r2SCAN+U predicts that K3MgCo2F9 (space group P4/mmm) has a calculated least direct gap of 3.92 eV.

HSE06 gives Na3TlF6 (space group P21/c) a calculated least direct gap of 5.56 eV.

HSE06 gives Cs3AuSn4 (space group Pmmn) a calculated least direct gap of 1.23 eV and a calculated band gap with spin-orbit coupling of 1.02 eV.

HSE06 predicts that Rb5Au2Bi (space group I4/mcm) has a calculated least direct gap of 0.25 eV and a calculated band gap with spin-orbit coupling of 0.00 eV.

r2SCAN+U gives PbMnO(BO3) (space group Pnma) a calculated least direct gap of 1.03 eV.

HSE06 gives Na2ZrTeO6 (space group P21/c) a calculated least direct gap of 4.68 eV.

HSE06 predicts that CuAlSnSe4 (space group I-4) has a calculated least direct gap of 1.63 eV.

HSE06 predicts that wurtz-stannite Ag2CdSiS4 has a calculated least direct gap of 2.21 eV, a density of 4.47 g/cm³ and an energy above competing phases of -16 meV/atom. In experiments on it, the band gap is 2.56 eV (powder, diffuse reflectance).

r2SCAN+U predicts that Ba2Ag2VF12 (space group P-1) has a calculated least direct gap of 1.14 eV.

HSE06 gives ordered Sr0.2Ca0.8O (space group C2/m) a calculated least direct gap of 5.48 eV.

HSE06 predicts that K3AuGe4 (space group Pmmn) has a calculated least direct gap of 1.33 eV and a calculated band gap with spin-orbit coupling of 1.11 eV.

r2SCAN predicts that Cs2CoSe2 (space group Ibam) has a calculated least direct gap of 1.56 eV and a calculated band gap with spin-orbit coupling of 1.54 eV.

HSE06 predicts that Y3AlO6 (space group Cmc21) has a calculated least direct gap of 6.22 eV.

HSE06 predicts that anti-Ruddlesden–Popper Ba4As2O (space group I4/mmm) has a calculated least direct gap of 1.23 eV.

HSEsol predicts that SrZn2N2 (space group P-3m1) has a calculated least direct gap of 1.76 eV and a density of 6.28 g/cm³. In experiments on SrZn2N2 (P-3m1), the band gap is 1.6 eV (powder).

HSE06 gives NaC2H3N4·2H2O (space group Pnma) a calculated least direct gap of 6.36 eV.

HSE06 gives BaAl2Te2Se2 (space group Cccm) a calculated least direct gap of 3.38 eV.

HSE06 gives Au2GaAlS4 (space group I-4) a calculated least direct gap of 1.47 eV, a density of 6.09 g/cm³ and an energy above competing phases of 115 meV/atom.

HSE06 predicts that ordered Sn0.5Ge0.5O2 (space group P2/c) has a calculated least direct gap of 3.53 eV and a calculated band gap with spin-orbit coupling of 3.53 eV.

HSE06 predicts that K2NiF4-type Ba2ZrO4 has a calculated least direct gap of 4.81 eV, a density of 6.07 g/cm³ and an energy above competing phases of -10 meV/atom.

HSE06 predicts that Ba2VSi2O8 (space group P4bm) has a calculated least direct gap of 4.14 eV.

HSE06 gives Mg5ZnO6 (space group C2/m) a calculated least direct gap of 5.89 eV.

HSE06 gives ordered Ga0.5Al0.5Sb (space group R3m) a calculated least direct gap of 0.99 eV and a calculated band gap with spin-orbit coupling of 0.76 eV.

HSE06 predicts that chalcopyrite cadmium silicon arsenide (space group I-42d) has a calculated least direct gap of 1.43 eV and a calculated band gap with spin-orbit coupling of 1.39 eV. When CdSiAs2 (I-42d) is measured, the band gap is 1.6 eV (chalcopyrite, 298 K) and the band gap is 1.6 eV.